Formula & Symmetry & Case & Functional & Remark & Result & experimental value \\
\hline
BeHgSiSe$_4$ & I$\bar{4}$ & at the lattice parameters of BeHgGeSe$_4$ & DFT (PBEsol) & - & elastic modulus C$_{33}$ 60.46 GPa; elastic modulus C$_{44}$ 32.35 GPa; Hill-averaged Poisson ratio 0.250; polycrystalline longitudinal elastic wave velocity v$_l$ 3.581 km s⁻¹; polycrystalline shear wave velocity 2.067 km s⁻¹; elastic Debye temperature θ$_D$ 238.3 K & - \\
pyrite iridium(IV) oxide & - & biaxially strained by -3% in the (001) plane & DFT (PBEsol) & - & cell volume per atom 9 Å^3/atom & unstrained IrO2 (P42/mnm): volume = 10.68 Å³/atom (diffraction) \\
Ta$_2$Co$_6$B & Fm$\bar{3}$m & ferromagnetic order & hybrid DFT (HSE06) & doubtful: it includes the strain energy of another functional's geometry & formation energy per atom 0.0 eV atom⁻¹ & - \\
Nb6MoRu & Pmmm & - & hybrid DFT (HSE06) & doubtful: it includes the strain energy of another functional's geometry & formation energy per atom -0.2 eV atom⁻¹ & - \\
IrPtCo6Si4 & Pm & -0.5% biaxial strain in the (001) plane & DFT (PBEsol) & - & longest Ir bond length in the first coordination shell 2.713 angstrom; strain perpendicular to the (001) plane 0.549 % & - \\
Co$_2$Pd$_3$Ni$_3$ & Pm & - & DFT (r2SCAN) & - & density of states within about 0.2 eV of the Fermi energy 0.863 states/eV per atom; near-E$_F$ spin polarization -74.22 %; maximum site-projected spin moment 2.151 μB & - \\
Kr & P63/mmc & at 8 GPa & DFT (LDA) & - & m$_e$* 0.31 m_e & Kr (solid, Fm-3m) at ambient pressure: electron mass = 0.5 m_e (from Wannier series of methyl iodide impurity, impurity absorption spectra) \\
SiGe & P-4m2 & +1.5% biaxial strain in the (100) plane & GFN1-xTB (tight binding) & doubtful: the gap is so narrow that the bands may be crossed or inverted & computed E$_g$ (direct) 0.099 eV & - \\
Cu$_2$ZnO$_3$ & P$\bar{3}$m1 & - & MACE-MPA-0 (machine-learned potential) & - & cell volume per atom 10 Å^3/atom & - \\
TiBr$_2$Cl & Ama2 & - & LDA+U & - & magnetization M 0.1 μB per atom & - \\
silver bismuth ditelluride & I$\bar{4}$2d & - & N12-SX & - & m$_e$* 0.73 m_e & - \\
PbMg$_3$SeTe$_3$ & Pmm2 & - & DFT (PBEsol) & - & static dielectric constant 9 & - \\
VSn4Te10 & P-3m1 & -3% uniaxial strain along [11-20] & rVV10 & - & unit-cell parameter a 4.311 angstrom; lattice constant c 30.67 angstrom; crystal density 6.270 g/cm^3; ⟨d$_{NN}$⟩ 2.994 angstrom; shortest center-to-vertex distance in the V coordination polyhedron 2.822 angstrom; longest V bond length in the first coordination shell 2.847 angstrom & - \\
Li$_2$CdSiS$_2$Se$_2$ & C2 & - & hybrid DFT (HSE06) & - & m$_e$* 0.24 m_e & - \\
LiAuH$_2$S$_2$ & Pm & - & DFT (PBEsol) & - & longest Li bond length in the first coordination shell 3.044 angstrom & - \\
SrPbF6 & R-3 & - & hybrid DFT (HSE06) & - & formation energy per atom -2.8 eV atom⁻¹ & - \\